MgNi5As2 in Immm was studied in PBEsol, where its V/N equals 13.0 Å³/atom.
Within r2SCAN, Ag2GaBO4 in I-4, no. 82 is found to have a density of 6.65 g/cc, a decomposition energy ΔEd (compound minus competing phases) of 77 meV per atom and an E_coh of 4.74 eV/atom.
a (112)-oriented CeZn2Al2 surface in I4/mmm, no. 139 was studied in RPBE (remark: on (112), next to Al and Ce), where its final-state energy EFS for CO2 dissociation (adjacent fragments, RPBE) equals -0.70 eV.
Within r2SCAN with independent particles and HSE06's gap, where absorption reaches 1 per μm, ordered Cd0.8Zn0.2S in R3m, no. 160 (gap: HSE06, wavelength: 589, thickness: 500) is found to have a threshold energy hν for an absorption coefficient of 1 per micron of 2.24 eV.
Within r2SCAN, SrPd3Bi2 in C2/m, no. 12 is found to have a V/N of 22.8 Å³/atom.
monoclinic zinc diarsenide was studied in r2SCAN, where its shear elastic modulus equals 35 GPa and its modulus of elasticity equals 87 GPa.
Within r2SCAN, against HSE06's band edges, Au on Ge's site in ZnBeGe2N4 in I-4 is found to have a donor energy level below the bottom of the conduction band of 3.01 eV, an acceptor level above the VBM of 1.52 eV and an ionisation energy of the defect's deepest level with respect to the closer band edge of 1.52 eV.
a (20-21)-oriented NiAs-type IrSb surface was studied in PBEsol, where its WF equals 4.58 eV.
Within r2SCAN, ε-dititanium nitride in P4_2/mnm, no. 136 is found to have an elongation of the Wulff polyhedron of 1.07, a flatness of the Wulff construction of 1, a relative area of the most exposed facet family in the Wulff construction of 40 %, a mean surface energy of the equilibrium morphology of 2.50 J m⁻², a formation energy of a 5-nanometer particle of -1.216 eV/atom and a Wulff shape sphericity Ψ of 0.95.
Within r2SCAN, Heusler Co2MnGa in Fm-3m, no. 225 is found to have a ΔHf of -0.22 eV/atom. Experimentally, it has a formation enthalpy of -120 kJ/mol (powder, 298 K, high-temperature direct synthesis calorimetry).
Within HSE06, 6H-perovskite Ba3MgSb2O9 is found to have a V/N of 14.3 Å³/atom. In experiments on Ba3MgSb2O9 (P63/mmc), the volume is 14.21 Å³/atom (diffraction).
spinel ZnFe2O4 in Fd-3m was studied in r2SCAN+U, where its maximum local magnetic moment equals 4.01 Bohr magnetons, its μ0M equals 0.00 T and its ferromagnetic stabilization energy relative to the lowest competing magnetic order equals -6 meV per magnetic atom. Measurements on it find an ordered moment of 4 μB (spinel, for Fe, extrapolated to 0 K). Measurements on ZnFe2O4 (spinel, Fd-3m) find a saturation magnetisation of 0.276 T (film, nanostructure, sputtered, annealed 300 C in air, nanocrystalline, cation-disordered, field in plane).
Within the study of a defect (r2SCAN+rVV10, against HSE06's band edges), Co on Ag's site in Ag2HgSiTe4 in I-42m is found to have a defect formation enthalpy at mid-gap EF under the growth conditions most favourable to the defect of 1.00 eV.
YCoGe in Pnma was studied in r2SCAN+rVV10, where its shear elastic modulus equals 68 GPa and its modulus of elasticity equals 165 GPa.
Au3HfTe4 in C2/m, no. 12 was studied in r2SCAN, where its shear elastic modulus equals 9 GPa and its modulus of elasticity equals 24 GPa.
A Sr_In center in zincblende indium monophosphide in F-43m, no. 216 was studied in the study of a defect (r2SCAN+rVV10, against HSE06's band edges, with one trapped carrier's self-interaction removed), where its defect formation enthalpy at mid-gap EF under the growth conditions most favourable to the defect equals 2.33 eV.